Calculated properties

rSCAN predicts that a (110)-oriented C3 Hf1 Nb1 Ta1 surface [I4mm, #107] (4.5 Å thick film) has a theoretical band gap of 0.00 eV.

PBEsol predicts that a (100)-oriented Ge2 La1 Ni2 surface [I4/mmm, #139] (6.2 Å thick film) has an avg. NN distance rNN of 2.457 Å, a slab thickness between the outermost nuclei of 4.300 Å and a shortest interatomic distance d_min of 2.251 Å.

LDA predicts that Ga3PAs2 [Imm2] has a mean atomic volume of 21.3 A^3/atom.

HSE06@PBE gives Al3 Ga1 N4 [Pmn21, #31] a theoretical maximum bandgap in the neighbourhood of the Fermi energy of 4.765 eV and a theoretical E_gap (HOMO-LUMO) of 4.765 eV. In experiments on Al0.75Ga0.25N (alloy, wurtzite, P63mc), the band gap is 5.25 eV (film, 300 K, deep-UV photoluminescence).